When ordered Mg<sub>0.75</sub>Hg<sub>0.25</sub>S (P-43m) ((110)-plane biaxial strain: +2%) is calculated with r²SCAN, the calculated smallest direct gap is 2.196 eV.

We ran GGA-PBEsol on ordered Ga<sub>0.75</sub>Al<sub>0.25</sub>N (P3m1) ((0001)-plane biaxial strain: -2.4%) and found that its calculated smallest direct gap is 2.377 eV. Experiment gives Ga0.75Al0.25N (alloy, P63mc) a band gap of 3.95 eV (film, 106 nm, 300 K, spectroscopic ellipsometry).

We ran GW (G₀W₀@r2SCAN) on AsCl<sub>2</sub>Br (P1) and found that its calculated smallest direct gap is 4.122 eV.

When RbCuTe (P63/mmc) (on the lattice of KCuTe) is calculated with MS2, the calculated smallest direct gap is 0.991 eV.

When CsKBr2 (Fm-3m) is calculated with HSE, the calculated smallest direct gap is 5.268 eV.

When Tl<sub>2</sub>AsF<sub>5</sub> (I4mm) is calculated with HSE, the calculated smallest direct gap is 4.856 eV.

We ran HSE06+D3 on TlCl<sub>2</sub>Br (Cm) (4.5 GPa) and found that its calculated smallest direct gap is 2.933 eV.

We ran HSE06+D3(BJ) on SbS<sub>2</sub> (C2/m) and found that its calculated smallest direct gap is 1.082 eV.

When YTlSSe (P-6m2) (-3.6% strain applied along the [0001] axis) is calculated with r²SCAN, the calculated smallest direct gap is 2.503 eV.

We ran evGW0@r2SCAN on Sc2ZnSnO6 (R3) (+2% uniaxial strain along [0001], other dimensions held) and found that its calculated smallest direct gap is 5.232 eV.

We ran HSE on MgHfN2 (R-3m) (at 2.5 GPa) and found that its calculated smallest direct gap is 3.502 eV.

We ran GW (G₀W₀@PBEsol) on SrCa<sub>5</sub>O<sub>6</sub> (C2/m) ((001)-plane biaxial strain: -1%) and found that its calculated smallest direct gap is 5.988 eV.